{"compound": "ZrSSe", "space_group": "R3m", "method": "GFN1-xTB (tight binding)", "remark": "doubtful: it relaxed to a cell whose proportions differ from the given one's by over 8%", "V/N [A^3/atom]": 22.3}
{"compound": "B2 cobalt monoaluminide", "method": "rev-vdW-DF2", "V/N [A^3/atom]": 11.4}
{"compound": "Al2Au3Cu2Pd2", "space_group": "P3m1", "method": "EAM (force field)", "V/N [A^3/atom]": 15.6}
{"compound": "GeIr3LaSi", "space_group": "P6/mmm", "method": "PET-OMat-S (machine-learned potential)", "V/N [A^3/atom]": 17.5}
{"compound": "Ge3N8SiSn2", "space_group": "Pm", "system": "+1% uniaxial strain along [100]", "method": "DFT-PBEsol", "V/N [A^3/atom]": 13.4}
{"compound": "zirconium orthosilicate (ZrSiO4)", "space_group": "C2/m", "method": "DFT-PBEsol", "V/N [A^3/atom]": 12.1, "lab value": "ZrSiO4 (I41/amd): volume = 10.86 Å³/atom (diffraction)"}
{"compound": "Sn3SSe5", "space_group": "R3", "system": "+1.5% biaxial strain in the (0001) plane", "method": "PET-OMAD-S+D3(BJ) (machine-learned potential)", "V/N [A^3/atom]": 23.1}
{"compound": "NbMo3C2N2", "space_group": "Pm", "method": "PET-MAD-S 1.6 (machine-learned potential)", "V/N [A^3/atom]": 10.6}